Calculated properties

OsO2F4 in P61, +1% biaxial strain in the (0001) plane / r²SCAN+D3(BJ) / cell volume per atom 13.7 Å³/atom
Hf₅Pd in Cmmm, uniaxially strained by +1% along [100], zero transverse strain / r²SCAN / average nearest-neighbour interatomic distance 2.899 Å / shortest Pd nearest-neighbour distance 2.784 Å / longest Pd–X distance (X = first-shell neighbor) 2.985 Å
B2 VRu, pressurized to 4 GPa / r²SCAN / cell volume per atom 13.1 Å³/atom; vs expt.: VRu (Pm-3m) at ambient pressure: volume = 13.50 Å³/atom (diffraction)
Ge3Si2C in P3m1, +2% biaxial strain in the (10-10) plane / GFN1-xTB (tight binding) / cell volume per atom 20.2 Å³/atom
MgZn₂O₃ in I-4m2, +2% biaxial strain in (110), no Poisson relaxation / rigid-ion Morse (force field) / strain energy E_s 8.095 meV atom⁻¹ / mean biaxial stress (tension positive) 5.236 GPa
In₄GeS₃ in I4/mmm, pressurized to 1 GPa / r²SCAN / unit cell dimension a 5.596 Å / c 11.15 Å / mass density 5.975 g/cc / average nearest-neighbour interatomic distance 2.779 Å / shortest S nearest-neighbour distance 2.787 Å / longest S–X distance (X = first-shell neighbor) 2.814 Å
Co₂Pt₇ in Fmmm / PBEsol / net magnetization 0.68 μB per atom
IrNi3Ge2Si2 in Pm, -2.4% uniaxial strain along [001] / PBEsol / N(E) within ~0.2 eV of E_F 0.299 states/eV per atom / strain energy E_s 3.805 meV atom⁻¹ / applied uniaxial stress (σ > 0 for tension) -3.709 GPa